DFT results

| Crystal | Symmetry | System | Theory | Remark | Result | measured |
|---|---|---|---|---|---|---|
| trigonal TaV$_3$Si$_2$C$_2$ | P3m1 | - | MACE-MPA-0 (machine-learned potential) | - | lowest Γ-point phonon frequency excluding acoustic modes (imaginary reported as negative) 89.72 cm⁻¹ | - |
| tetragonal intermetallic Rh$_2$CuAl | P4/mmm | - | SevenNet-l3i5 (machine-learned potential) | - | E$_f$ -0.56 eV per atom | - |
| orthorhombic intermetallic SrCaPd$_2$Au$_8$ | Imm2 | - | LDA | - | DOS near E$_F$ (about ±0.4 eV) 0.278 states/eV per atom | - |
| trigonal cesium thallium tin fluoride CsTlSnF$_6$ | P312 | - | r2SCAN | - | ρ 4.497 g/cm3; average nearest-neighbor distance 2.183 angstrom; cell parameter a 6.580 angstrom; Sn-site bond length averaged over the 6 nearest neighbours 1.980 angstrom | - |
| tetragonal gallium aluminum phosphide GaAl$_5$P$_6$ | P$\bar{4}$m2 | P = 1 GPa | evGW@r2SCAN | - | calculated bandgap 2.48 eV | - |
| orthorhombic hafnium palladium silicide Hf$_2$PdSi$_2$ | Immm | P = 3 GPa | PET-OMat-S (machine-learned potential) | without LO-TO splitting | highest-frequency Γ mode without LO–TO splitting 449 cm⁻¹ | - |
| tetragonal In$_4$GaAs$_4$Sb | I$\bar{4}$m2 | +1.5% biaxial (001) strain at constant perpendicular cell length | PET-OMAD-S (machine-learned potential) | - | elastic strain energy 4.352 meV/atom; avg. in-plane stress (+ = tension) 1.572 GPa | - |
| monoclinic Cu$_2$MnSnTeSe$_3$ | Cm | - | PBEsol | - | E$_f$ -0.21 eV per atom | - |
| CaY2Pt2Au | I4mm | - | optB86b-vdW | doubtful: it includes the strain energy of another functional's geometry | E$_f$ -1.06 eV per atom | - |
| AgCl6InRb2 | Fm-3m, cubic | on the lattice of Rb2AgGaCl6 | PBEsol | without LO-TO splitting | highest-frequency Γ mode without LO–TO splitting 330 cm⁻¹ | - |
| cubic tungstia | - | +2.4% isotropic strain within the (111) plane | PBEsol | - | cell volume per atom 14.1 Å³ per atom | unstrained WO3 (P21/c): volume = 13.22 Å³/atom (diffraction) |
| tetragonal intermetallic ZrPtPd$_2$ | P4/mmm | - | LDA | doubtful: the average over energy may be far from the value at the Fermi level itself, and can even change the other way | DOS near E$_F$ (about ±0.2 eV) 0.225 states/eV per atom; mean carrier speed at the Fermi energy 3.387 10⁵ m/s | - |